When O7 Rb3 Ta1 U1 [Cmcm, No. 63] is calculated with r²SCAN, the volumetric mass density is 6.57 g/cm³, the energy above the convex hull of competing phases is 8 meV per atom and the cohesive energy per atom is 5.80 eV per atom. When Ca4 N4 Ti1 [P-1, No. 2] is calculated with r²SCAN, the volume is 15.7 Å³/atom. In the lab, Ca4 N4 Ti1 (P-1) shows a volume of 15.77 Å³/atom (diffraction). When Li3 Na5 Nb8 O24 [R3, No. 146] is calculated with r²SCAN, the volume is 11.6 Å³/atom. We ran r2SCAN+rVV10 with independent particles and r2SCAN+rVV10's gap on Sn2Sb2Te5 [R-3m] and found that its IPA optical dielectric constant is 41.63 and its spread in the absorption edge across light polarizations is 0.11 eV.